crystal, space group, case, theory, remark, result, lab value
h-BN, P63/mmc, uniaxially strained by -1% along [1-100], DFT-LDA, -, "energy relative to the unstrained cell 2.531 meV/atom; uniaxial stress, positive in tension -8.859 GPa", -
MoReS4, Cm, uniaxially strained by -2.4% along [010], PBE+D3(BJ), -, volume 16.9 Å³ per atom, -
HfTi2W3N6, P3m1, (0001)-plane biaxial strain: -1%, DFT (PBEsol), -, "density of states within about 0.4 eV of the Fermi level 0.359 states/eV per atom; energy relative to the unstrained cell 4.239 meV/atom; mean in-plane stress, positive in tension -6.857 GPa", -
LiSbF4, R-3m, -, DFT (PBE), -, bulk modulus 51 GPa, -
Sr3SnTi2O9, P-3m1, -, MACE-MPA-0 (machine-learned potential), -, energy of formation -2.98 eV per atom, -
BIn3As4, Amm2, -, MACE-MPA-0 (machine-learned potential), -, volume 25.4 Å³ per atom, -
BaSrTe2O6, Pm, (001)-plane biaxial strain: +3%, DFT-LDA, -, lattice constant a 4.432 Å; lattice constant b 6.020 Å; lattice constant c 6.740 Å; density 5.558 g/cm³; mean distance to the nearest neighbour 2.047 Å; shortest distance from O to its first shell of neighbours 1.884 Å, -
Ni, -, -, SevenNet-l3i5 (machine-learned potential), -, longitudinal speed of sound in a polycrystal 6.066 km/s; transverse speed of sound in a polycrystal 3.090 km/s; elastic Debye temperature 465.9 K, "longitudinal speed of sound 5.63 km/s (polycrystal, 293 K), transverse speed of sound 3 km/s (polycrystal, 295 K), Debye temperature 375 K (coarse-grained)"
ordered W0.75Mo0.25Se2, Pmm2, (010)-plane biaxial strain: +4.5%, DFT (PBE), -, calculated band gap 0.51 eV, -
Sc5AlN6, R3, on the lattice of Ga5AlN6, TPSS, doubtful, hole mass (harmonic mean over directions) 2.346 m_e, -
InGa3Se2S2, P3m1, -, PBE+D4, -, hole mass (harmonic mean over directions) 0.272 m_e, -
SnYSbS4, I-4m2, on the lattice of SnBiSbS4, DFT (PBE), doubtful: the gap is so narrow that the bands may be crossed or inverted, calculated smallest direct gap 0.202 eV, -
HfV, P-6m2, -, MACE-MPA-0 (machine-learned potential), -, energy of formation 0.34 eV per atom, -
CuCl2, P4/mmm, -, DFT-LDA, -, volume 23.2 Å³ per atom, CuCl2 (C2/m): volume 21.92 Å³/atom (diffraction)
Fe3Co2Ni, P2/m, (100)-plane biaxial strain: +1%, DFT (PBE), -, net moment 2.07 μB per atom, -
InB2Sb3, Imm2, -, DFT (PBE), doubtful, density of states within about 0.2 eV of the Fermi level 0.114 states/eV per atom, -
Li2H6SeSO10, P1, (010)-plane biaxial strain: +1.6%, DFT (PBEsol), -, lattice constant a 5.448 Å; lattice constant b 5.446 Å; lattice constant c 7.736 Å; density 2.391 g/cm³; mean distance to the nearest neighbour 1.327 Å; shortest distance from Se to its first shell of neighbours 1.634 Å, -
Hf2N2O, I4/mmm, -, RPBE, -, calculated band gap 1.97 eV, -
Ba10P5ClBr4, R-3m, -, PET-OMat-S (machine-learned potential), -, lowest optical phonon at the zone centre (negative if imaginary) 14.68 cm⁻¹, -
ordered Cd0.5Zn0.5Se, P3m1, -, HSE06@PBE, -, calculated smallest direct gap 1.660 eV, "Cd0.5Zn0.5Se (alloy, F-43m): band gap 2.1 eV (experimental value quoted from Adachi's 2009 compilation)"
Ba2ScTaO6, Pmm2, -1% biaxial strain in the (010) plane, DFT (PBEsol), -, longest distance from O to its first shell of neighbours 2.207 Å; strain normal to the (010) plane 0.625 %, -
PdIn, Pm-3m, -, rSCAN, -, density of states within about 0.2 eV of the Fermi level 0.337 states/eV per atom; mean Fermi velocity 10.74 10⁵ m/s, -
ordered Ge1.5Si1.5N4, Pm, -, DFT (PBE), -, lattice constant a 7.905 Å; lattice constant b 3.026 Å; lattice constant c 7.909 Å; density 4.180 g/cm³; mean distance to the nearest neighbour 1.779 Å; β of the conventional cell 119.6 °, -
Ti2IrRuSi4, Pm, -, DFT (PBEsol), -, volume 13.8 Å³ per atom, -